## Cs2FCl (space group P4/mbm)
HSE06@PBE results
calculated lowest direct band-gap energy E_dir: 6.267 eV

## hexagonal PtS2 (platinum sulfide) (space group P63mc), in the SnS2 lattice
GW (G₀W₀@PBE) results
calculated lowest direct band-gap energy E_dir: 1.918 eV

## rhombohedral TiSiC2 (space group R3m), (0001) in-plane biaxial strain of -1%
HSEsol results
calculated lowest direct band-gap energy E_dir: 2.147 eV

## spinel ZnGa2O4 (space group Fd-3m)
PBE+D3(BJ) results
calculated lowest direct band-gap energy E_dir: 2.716 eV

## tetragonal MgZnO2 (magnesium zinc oxide) (space group P4/mmm)
DFT (LDA) results
calculated lowest direct band-gap energy E_dir: 3.160 eV
measured: MgZnO2 (alloy, P63mc): band gap = 4.5 eV (film)

## paraelectric hexagonal YGaO3, under 3 GPa
DFT-PBEsol results
calculated lowest direct band-gap energy E_dir: 3.057 eV

## orthorhombic Sc3InN4 (scandium indium nitride) (space group Pmmm)
DFT-PBEsol results
calculated lowest direct band-gap energy E_dir: 0.652 eV

## Sr4ICl7 (space group Pm)
DFT (LDA) results
calculated lowest direct band-gap energy E_dir: 4.040 eV

## tetragonal Th2BiO2I (space group P4mm)
DFT-r2SCAN results
remark: doubtful: it relaxed to a cell whose proportions differ from the given one's by over 8%
calculated lowest direct band-gap energy E_dir: 0.230 eV

## tetragonal BaAl2ZrO6 (barium aluminum zirconium oxide) (space group P4/mmm)
DFT-r2SCAN results
calculated lowest direct band-gap energy E_dir: 2.540 eV

## trigonal PbSiP2 (space group P3m1), (0001) in-plane biaxial strain of +0.8%
HSEsol results
calculated lowest direct band-gap energy E_dir: 1.449 eV

## rhombohedral Zn2HfSnO6 (zinc hafnium tin oxide) (space group R3), ε_[0001] = -1.5%, uniaxial
HSE06@PBE results
calculated lowest direct band-gap energy E_dir: 4.326 eV

## WS2, sheet, +1.5% biaxial strain in its plane
DFT (LDA) results
calculated lowest direct band-gap energy E_dir: 1.782 eV

## monoclinic HfPtS4 (hafnium platinum sulfide) (space group P2/m)
LDA (VWN) results
calculated lowest direct band-gap energy E_dir: 0.795 eV

## trigonal ZnSiN2 (space group P3m1), (0001) in-plane biaxial strain of +1.2%
DFT-PBE results
calculated lowest direct band-gap energy E_dir: 0.508 eV

## thortveitite-type Mg2As2O7 (space group C2/m), ε_[100] = +1.6%, uniaxial
DFT-PBEsol results
calculated lowest direct band-gap energy E_dir: 3.162 eV

## trigonal CdZnSeTe (space group P3m1)
PW91 results
calculated lowest direct band-gap energy E_dir: 0.733 eV

## rhombohedral Pb2SrP2O8 (space group R-3m)
DFT-PBEsol results
calculated lowest direct band-gap energy E_dir: 3.959 eV

## orthorhombic Ba2PbP2 (barium lead phosphide) (space group Cmc21), in the Ba2PbAs2 lattice
PBE0@PBE results
calculated lowest direct band-gap energy E_dir: 1.574 eV

## CsCl-type CsH (space group Pm-3m), [110]–[001] shear strain: +1.5%
revPBE results
calculated lowest direct band-gap energy E_dir: 2.853 eV
measured: CsH (Fm-3m): band gap = 4.4 eV (at zero pressure)

## tetragonal Ca2AlTaO6 (calcium aluminum tantalum oxide) (space group I4/m)
TASK results
calculated lowest direct band-gap energy E_dir: 5.244 eV

## cubic TiSiO4 (space group F-43m), in the GeSiO4 lattice
PBEsol+U results
calculated lowest direct band-gap energy E_dir: 5.105 eV

## tetragonal Sr3Hf2SnO9 (strontium hafnium tin oxide) (space group P4/mmm)
HSE06@PBE results
calculated lowest direct band-gap energy E_dir: 5.078 eV

## GaIn5As6 (space group Pmm2)
DFT-r2SCAN results
remark: doubtful: the gap is so narrow that the bands may be crossed or inverted
calculated lowest direct band-gap energy E_dir: 0.127 eV

## Pb3Hf2TiO9 (space group Pm)
DFT-HSE06 results
calculated lowest direct band-gap energy E_dir: 4.044 eV

## cubic SnF2 (tin fluoride) (space group Fm-3m)
HSE06@PBE results
calculated lowest direct band-gap energy E_dir: 4.429 eV

## orthorhombic Ga2Al2SbAs3 (space group Fmm2), under 1 GPa
HSE06@PBE results
calculated lowest direct band-gap energy E_dir: 1.439 eV

## trigonal Cd4S3Se (space group P3m1)
DFT-r2SCAN results
calculated lowest direct band-gap energy E_dir: 1.257 eV

## InSi2SbO8 (space group I-4m2)
DFT-HSE06 results
calculated lowest direct band-gap energy E_dir: 2.894 eV

## monoclinic WMo3O12 (tungsten molybdenum oxide) (space group Pm)
vdW-DF-C09 results
calculated lowest direct band-gap energy E_dir: 2.228 eV

## LiLa4AuO8 (space group Cmmm)
r²SCAN0 results
calculated lowest direct band-gap energy E_dir: 3.903 eV

## rhombohedral Fe2HfTiO6 (iron hafnium titanium oxide) (space group R3), under 4.5 GPa
DFT (LDA) results
calculated lowest direct band-gap energy E_dir: 0.706 eV